crystal & space group & case & method & energy of formation [eV per atom] & expt. \\
\hline
double perovskite Ba$_2$CaIrO$_6$ & - & - & r²SCAN+rVV10 & -2.46 & - \\
triclinic LiAgAs$_2$S$_4$ & #1 & - & r2SCAN meta-GGA & -0.42 & - \\
monoclinic NaSb & #14 & - & r²SCAN+rVV10 & -0.44 & formation enthalpy = -66.11 kJ/mol (selected value of Hultgren et al.) \\
rhombohedral LuYN$_2$ & #166 & - & r2SCAN meta-GGA & -2.00 & - \\
tetragonal LiMg$_6$MnO$_8$ & #123 & - & r2SCAN meta-GGA & -2.75 & - \\
tetragonal SrPt$_2$Ge$_2$ & #139 & - & r2SCAN meta-GGA & -0.79 & - \\
trigonal Gd$_4$CN$_2$Cl$_2$ & #164 & - & r²SCAN+rVV10 & -1.76 & - \\
hexagonal KFeGeO$_4$ & #173 & - & r²SCAN+U & -1.89 & - \\
α-rubidium tetrafluoroaluminate & #127 & - & HSE06 hybrid DFT & -3.50 & - \\
monoclinic Sr$_2$GdOsO$_6$ & #12 & - & r2SCAN meta-GGA & -2.70 & - \\
trigonal Si$_2$O(BO$_3$)$_2$ & #147 & - & r2SCAN meta-GGA & -2.77 & - \\
monoclinic TiTc$_2$O$_6$ & #14 & - & r2SCAN meta-GGA & -2.22 & - \\
monoclinic HSF & #4 & - & r²SCAN+D4 & -0.66 & - \\
Mg2Mn2AsBr5 & P-3m1 & - & r²SCAN+U+rVV10 & -1.27 & - \\
monoclinic lead monosulfide (PbS) & #11 & - & r2SCAN meta-GGA & -0.57 & PbS (Fm-3m): formation enthalpy = -0.5203 eV/atom (298 K) \\
hexagonal CaNi$_2$RhB$_2$ & #191 & - & r2SCAN meta-GGA & -0.47 & - \\
tetragonal CoMnO$_2$ & #115 & - & r²SCAN+U & -1.59 & - \\
Hg & P6/mmm & no spin & r2SCAN meta-GGA & -0.01 & - \\
tetragonal tantalum orthoborate (TaBO$_4$) & #88 & - & PBE0 & -2.60 & - \\
HfTiO4 & P2/c & - & HSE06 hybrid DFT & -3.40 & HfTiO4 (orthorhombic alpha-PbO2 type, disordered, Pbcn): formation enthalpy = -2034 kJ/mol, or -3.513 eV/atom (powder, 298 K, oxide-melt solution calorimetry with tabulated oxide enthalpies) \\
hexagonal ScFe$_6$Sn$_6$ & #191 & - & r2SCAN meta-GGA & -0.06 & - \\
tetragonal Ni$_6$AlTe$_2$ & #107 & - & r2SCAN meta-GGA & -0.26 & - \\
orthorhombic Cs$_3$TaTe$_4$ & #36 & - & GGA-PBE & -0.84 & - \\
cubic ScRu$_2$Ga & #225 & - & GGA-PBE & -0.41 & - \\